DFT results

compound	space group	system	theory	remark	calculated smallest direct band-gap energy Eg,dir [eV]	experiment
monoclinic CaTe2O5	P21/c, no. 14	-	HSE06+D3	-	4.73	-
tetragonal LiBa4Ga5Se12	P-421c, no. 114	on the r2SCAN+rVV10 structure	an optimally tuned hybrid with spin-orbit coupling	-	3.51	-
rhombohedral AgBiP2Se6	R-3, no. 148	-	r²SCAN	-	1.80	smallest direct gap 1.67 eV (20 K, micro-thermoreflectance)
RbPb2Br5	I4/mcm	-	vdW-DF-cx	-	3.10	optical gap 3.36 eV (tetragonal (NH4)Pb2Br5 type, powder, 300 K, diffuse reflectance UV-Vis)
monoclinic NaSbS2	C2/c, no. 15	-	r2SCAN-L	-	1.20	NaSbS2 (alloy, Fm-3m): smallest direct gap 2.0 eV (film, optical absorption)
dolomite CaMg(CO3)2	-	-	PBE0	-	8.52	-
cubic TlCl	Pm-3m, no. 221	-	r2SCAN0	-	3.80	smallest direct gap 3.41 eV (CsCl structure, 4.2 K, X6+ to X6-)
scheelite-type CaMoO4	I41/a	on the r2SCAN structure	HSE06 with spin-orbit coupling	-	4.88	band gap 3.79 eV (tetragonal scheelite, powder, UV-vis diffuse reflectance)
CsCl-type TlBr	-	on the r2SCAN+rVV10 structure	B3LYP	-	2.97	smallest direct gap 3.05 eV (optical)
α-GeS	-	on the r2SCAN+rVV10 structure	G₀W₀@PBE	-	1.68	smallest direct gap 1.7 eV (single crystal, 20 K, photoreflectance)
orthorhombic Cd4P2I3	Pbca, no. 61	-	r²SCAN	-	1.94	-
spinel Sn3N4	-	-	PBE0	-	2.44	band gap 1.55 eV (γ, spinel)
tetragonal BiCuOSe	P4/nmm, no. 129	-	HSE06+D3	-	1.55	-
siderite (FeCO3)	-	-	PBE0	-	4.60	-
CsBa2SnS4Cl	P21/c	-	PBE0	-	4.49	-
tetragonal ZrGeO4	I41/a, no. 88	-	MS2	-	4.48	-
Mn4Nb2O9	P-3c1	-	HSE06+D3	D3 may have made this false	3.54	-
orthorhombic FeTe2	-	-	revPBE+D3	-	0.66	-
NaCl-type SrS	-	on the r2SCAN+rVV10 structure	HSE06	-	3.97	smallest direct gap 4.83 eV (NaCl structure, 2 K, at X)
α-AlH3	-	-	r²SCAN	-	3.05	optical gap 3.72 eV (powder, UV-vis diffuse reflectance absorption edge)
monoclinic CuF2	P21/c	-	B3LYP	-	4.66	-
gadolinium orthoferrite (GdFeO3)	-	-	B3LYP	-	3.54	band gap 2.18 eV (powder, UV-vis diffuse reflectance)
rock salt PbTe	Fm-3m, no. 225	on the r2SCAN+rVV10 structure	PBE0	-	1.69	smallest direct gap 0.32 eV (rocksalt, 300 K)
Cs2Hg3I8	Cm	-	BLYP	it relaxed far from the starting structure	1.75	-
wittichenite (BiCu3S3)	-	-	MS2	it relaxed far from the starting structure	0.92	BiCu3S3 (P212121): smallest direct gap 1.18 eV (film, 80 K, optical absorption onset)
orthorhombic ScSI	Pmmn, no. 59	-	r2SCAN, corrected for spin-orbit coupling	-	1.98	-
KSbSe2	P-1	on the r2SCAN+rVV10 structure	PBEsol-1/2	-	2.17	-
monoclinic Hg3Se2Br2	C2/m, no. 12	on the r2SCAN+rVV10 structure	HSE06	-	2.44	band gap 2.22 eV (direct)
trigonal CaZn2N2	P-3m1, no. 164	on the r2SCAN structure	HLE17	-	1.34	band gap 1.9 eV (crystalline CaZn2N2, powder, 300 K, optical absorption)
gamma-Ge3N4	Fd-3m, no. 227	-	vdW-DF-cx	-	2.16	-
M-fergusonite SmNbO4	-	-	PBE0	4f levels left out	6.17	band gap 4.95 eV (monoclinic fergusonite, powder, UV-vis diffuse reflectance)
orthorhombic Cs2CuNbSe4	Fddd, no. 70	-	rVV10	-	1.91	-